DFT results

We ran r²SCAN+rVV10 on CaGaSi (space group P-6m2) and found that its enthalpy of formation is -0.54 eV atom⁻¹.
We ran DFT (r2SCAN) on B2 YPd and found that its enthalpy of formation is -0.89 eV atom⁻¹. Measurements on YPd (phase not stated) find a formation enthalpy of -190 kJ/mol (298 K, high temperature calorimetry).
When Ag2MoO4 (space group Fd-3m) is calculated with DFT (r2SCAN), the enthalpy of formation is -1.31 eV atom⁻¹. Measurements on Ag2MoO4 (Fd-3m) find a formation enthalpy of -840.9 kJ/mol.
We ran r²SCAN+rVV10 on rock-salt GeS (space group Fm-3m) and found that its enthalpy of formation is -0.18 eV atom⁻¹. Experiment gives GeS (orthorhombic, Pnma) a formation enthalpy of -69 kJ/mol.
When tetragonal CsKLiGaF6 (space group P42/mmc) is calculated with DFT (r2SCAN), the enthalpy of formation is -3.06 eV atom⁻¹.
When orthorhombic Li2Zn2TlP3 (space group Imm2) is calculated with DFT (r2SCAN), the enthalpy of formation is -0.41 eV atom⁻¹.
We ran r²SCAN+D4 on LiBiSe2 (space group Fdd2) and found that its enthalpy of formation is -0.80 eV atom⁻¹.
We ran r²SCAN+rVV10 on monoclinic Cu2ZnSiSe4 (space group Pc) and found that its enthalpy of formation is -0.48 eV atom⁻¹.
When hexagonal BaPd3Ga2 (space group P6/mmm) is calculated with DFT (r2SCAN), the enthalpy of formation is -0.77 eV atom⁻¹.
When hexagonal La2Si6O15 (space group P63/m) is calculated with DFT (r2SCAN), the enthalpy of formation is -3.21 eV atom⁻¹.
When tetragonal BaYb2SiO5 (space group I4/mcm) is calculated with DFT (r2SCAN), the enthalpy of formation is -3.15 eV atom⁻¹.
When tetragonal ScHfN2 (space group P4/mmm) is calculated with DFT (r2SCAN), the enthalpy of formation is -2.11 eV atom⁻¹.
When triclinic HgSeO2F (space group P-1) is calculated with r²SCAN+rVV10, the enthalpy of formation is -0.97 eV atom⁻¹.
When rhombohedral NaF3 (space group R-3m) is calculated with DFT (r2SCAN), the enthalpy of formation is -1.46 eV atom⁻¹.
When cubic LiSnSb (space group F-43m) is calculated with DFT (PBEsol), the enthalpy of formation is -0.23 eV atom⁻¹.
When NaLi3N (space group R3m) is calculated with r²SCAN+rVV10, the enthalpy of formation is -0.26 eV atom⁻¹.
We ran r²SCAN+rVV10 on monoclinic BeSnF4 (space group C2/c) and found that its enthalpy of formation is -2.88 eV atom⁻¹.
When rhombohedral YWN3 (space group R3c) is calculated with DFT (r2SCAN), the enthalpy of formation is -1.18 eV atom⁻¹.
We ran DFT (r2SCAN) on BeGa4As4Te (space group R3m) and found that its enthalpy of formation is -0.45 eV atom⁻¹.
When orthorhombic SO2Cl2 (space group Fdd2) is calculated with rev-vdW-DF2, the enthalpy of formation is -0.80 eV atom⁻¹.
When tetragonal TiAl2 (space group I4/mmm) is calculated with DFT (r2SCAN), the enthalpy of formation is -0.28 eV atom⁻¹.
We ran DFT (r2SCAN) on CuGePS (space group Pca21) and found that its enthalpy of formation is -0.29 eV atom⁻¹.
We ran hybrid DFT (HSE06) on cubic K2RhInH6 (space group Fm-3m) and found that its enthalpy of formation is -0.25 eV atom⁻¹.
We ran DFT (PBEsol) on WCrCo2B2 (space group Pmn21) and found that its enthalpy of formation is -0.44 eV atom⁻¹.